{"formula": "CGe5HfSi5", "sg": "Cm", "xc": "PBEsol", "average distance from the Hf site to its 2 nearest neighbors [Å]": 2.194}
{"formula": "AlLi2Ti", "sg": "Fm-3m", "xc": "PET-OMat-S (machine-learned potential)", "lowest zone-center optical phonon frequency (negative if imaginary) [1/cm]": 225.8}
{"formula": "AlGaO3", "sg": "R32", "xc": "HSE06@PBE", "computed minimum direct band gap [eV]": 5.973, "expt.": "AlGaO3 (alloy, R-3c): band gap 6.45 eV (film, XPS energy-loss onset)"}
{"formula": "Cu7Ni", "sg": "Fm-3m", "case": "ε_biax = -2.4% in the (001) plane, all other strains zero", "xc": "GFN1-xTB (tight binding)", "ΔE vs. the undeformed cell [meV atom⁻¹]": 7.618, "mean biaxial stress (tension positive) [GPa]": -4.168}
{"formula": "Cd3Pd", "sg": "Pm-3m", "case": "uniaxial [001] strain of -1.5%", "xc": "PW91", "volume [Å3/atom]": 19.3}
{"formula": "Hg2S4SeZn3", "sg": "Imm2", "case": "+4.5% shear deformation between [100] and [010]", "xc": "PBEsol", "hole conductivity effective mass (directional harmonic mean) [m_0]": 0.160, "ΔE vs. the undeformed cell [meV atom⁻¹]": 2.045, "stress in shear [GPa]": 0.656}
{"formula": "orthorhombic tridymite (O2Si)", "sg": "C222_1", "case": "uniaxial [100] strain of +1.2%", "xc": "PBE", "maximum distance from Si to its first-shell neighbors [Å]": 1.626}
{"formula": "LiNbO3-type ZnGeO3", "sg": "R3c", "case": "-2% biaxial strain in the (0001) plane", "xc": "PBEsol", "hole conductivity effective mass (directional harmonic mean) [m_0]": 1.949, "ΔE vs. the undeformed cell [meV atom⁻¹]": 12.12, "mean biaxial stress (tension positive) [GPa]": -9.997}
{"formula": "α-Sr2CrO4", "sg": "I4/mmm", "case": "at 6 GPa", "xc": "r2SCAN+rVV10", "net spin moment [μ_B/atom]": 0.29}
{"formula": "Al2AsP", "sg": "Ima2", "xc": "PBEsol", "formation energy per atom [eV per atom]": -0.50}
{"formula": "CdCl6Ti", "case": "ultrathin sheet, +1.6% in-plane biaxial strain", "xc": "HSE06", "computed VBM–CBM gap [eV]": 3.37}
{"formula": "Sn3SiO8", "sg": "Pmmm", "xc": "MACE-MPA-0 (machine-learned potential)", "volume [Å3/atom]": 11.5}
{"formula": "MoS4W", "sg": "Cm", "xc": "GFN1-xTB (tight binding)", "volume [Å3/atom]": 17.2}
{"formula": "GeO4Si", "sg": "Imm2", "xc": "PET-OMat-S (machine-learned potential)", "volume [Å3/atom]": 19.2}
{"formula": "ZnSiN2", "sg": "P3m1", "xc": "CHGNet 0.3.0 (machine-learned potential)", "G_H [GPa]": 48.47, "E_VRH [GPa]": 131.4, "c11 [GPa]": 208.4, "c12 [GPa]": 143.1, "c13 [GPa]": 91.51, "c33 [GPa]": 300.7}
{"formula": "S2Se3TeZn6", "sg": "P3m1", "case": "+1.5% shear deformation between [0001] and [1-100]", "xc": "Stillinger-Weber (force field)", "ΔE vs. the undeformed cell [meV atom⁻¹]": 0.484, "stress in shear [GPa]": 0.436}